First-principles data

Calculations on Pd3Cd in Pm-3m with HISS yield a density of states N(E) averaged over approximately EF ± 0.2 eV of 0.598 states/eV per atom.
With r²SCAN+SOC, we obtain for La2CuAgGe2 in P-6m2 a density of states N(E) averaged over approximately EF ± 0.2 eV of 0.256 states/eV per atom.
Calculations on ordered NaGa0.5Al0.5O2 in I-4 with PBEsol yield a lowest q = 0 optical phonon frequency ν_opt (minus sign if imaginary) of 142.5 cm⁻¹, a mean electronic dielectric constant ε∞ of 2.914, a long-wavelength index of refraction (isotropic average) of 1.707 and an optical anisotropy Δn (ne − no) of 0.028.
Calculations on ordered Sc2Hf0.5Ti0.5Co3 in I4/mmm with PBEsol yield a total magnetic moment per atom of 0.18 μ_B/atom.
With HSE06, we obtain for CaPdBr5 in C2/c an average volume per atom of 31.2 Å³/atom.
With r2SCAN, we obtain for Cs2MgZnSTe2 in Cm a calculated lowest direct band-gap energy E_dir of 2.585 eV.
With PBEsol, we obtain for α-GaN (uniaxially strained by +1.2% along [1-100]) an E_strain of 1.427 meV atom⁻¹ and a uniaxial stress (tension positive) of 3.468 GPa.
Calculations on ordered Cs0.5Rb0.5CaAs in P4mm with r2SCAN yield a CBM effective mass of 0.25 m₀.
Calculations on Bi2In2S5O in P1 (under biaxial strain of -2.25% in the (010) plane, other dimensions fixed) with r2SCAN (remark: without LO-TO splitting) yield a top zone-centre optical mode of 496 cm⁻¹.
Calculations on Ag3BiS4 in I-42m with PBEsol yield an average volume per atom of 24.0 Å³/atom.
With RPA@PBEsol, we obtain for VMo2Co9 in P-3m1 (remark: doubtful: it includes the strain energy of another functional's geometry) an energy relative to the composition-weighted average of VCo3 and MoCo3 in their Pm-3m forms of 4.547 meV atom⁻¹.
Calculations on CuSnS3 in R-3 with r²SCAN+D3(BJ) yield a density of states N(E) averaged over approximately EF ± 0.2 eV of 0.646 states/eV per atom.
Calculations on Zr2CO in R-3m (uniaxially strained by -1% along [0001]) with r2SCAN yield an average volume per atom of 12.6 Å³/atom.
Calculations on Be2SnPbPAs3 in P1 with PBEsol+D3(BJ) (remark: doubtful: it includes the strain energy of another functional's geometry) yield an energy relative to the composition-weighted average of Be2Sn2PAs3 and Be2Pb2PAs3 in their C2 forms of 0.808 meV atom⁻¹.
With MGGAC, we obtain for K2Li2PtO4 in C2/m (remark: doubtful) a CBM effective mass of 5.32 m₀.
With PET-OMat-S (machine-learned potential), we obtain for D022 VNi3 in I4/mmm (+3.38% shear strain between [100] and [001]) a lowest q = 0 optical phonon frequency ν_opt (minus sign if imaginary) of 197.9 cm⁻¹.
With PBEsol, we obtain for In in I4/mmm an average volume per atom of 25.5 Å³/atom. Experimentally, it has a volume of 26.02 Å³/atom (diffraction).
With vdW-DF-cx, we obtain for Hf3Ni6Zn2Ga in Immm (remark: doubtful: it includes the strain energy of another functional's geometry) an enthalpy of formation of -0.50 eV/atom.
Calculations on ordered Cd0.75Zn0.25Se0.25Te0.75 in R3m (under biaxial strain of -2.25% in the (10-10) plane) with HSE06 yield a calculated lowest direct band-gap energy E_dir of 1.253 eV, an E_strain of 7.388 meV atom⁻¹ and a mean in-plane stress σ∥ (positive = tensile) of -1.650 GPa.
With PBEsol, we obtain for IrAgCu6 in P4/mmm a density of states N(E) averaged over approximately EF ± 0.2 eV of 0.519 states/eV per atom, a Hill-averaged shear modulus GH of 57.92 GPa, an aggregate Young's modulus Y (VRH) of 156.9 GPa, an elastic stiffness coefficient c11 of 216.9 GPa, an elastic stiffness coefficient c12 of 159.5 GPa and an elastic stiffness coefficient c13 of 160.3 GPa.
With PBEsol, we obtain for ordered CdGeAs0.5PSb0.5 in C2 (keeping the Cd2Sn2AsP2Sb lattice) (remark: without LO-TO splitting) a top zone-centre optical mode of 278 cm⁻¹.
With HSE06, we obtain for SrB2S4 in Cccm a calculated lowest direct band-gap energy E_dir of 3.525 eV.
Calculations on MoSTe in R3m (+2% biaxial strain in the (0001) plane) with r²SCAN+D3(BJ) yield a calculated lowest direct band-gap energy E_dir of 1.321 eV.
With r2SCAN, we obtain for BeHgZnSe3 in Imm2 (remark: without LO-TO splitting) a top zone-centre optical mode of 487 cm⁻¹.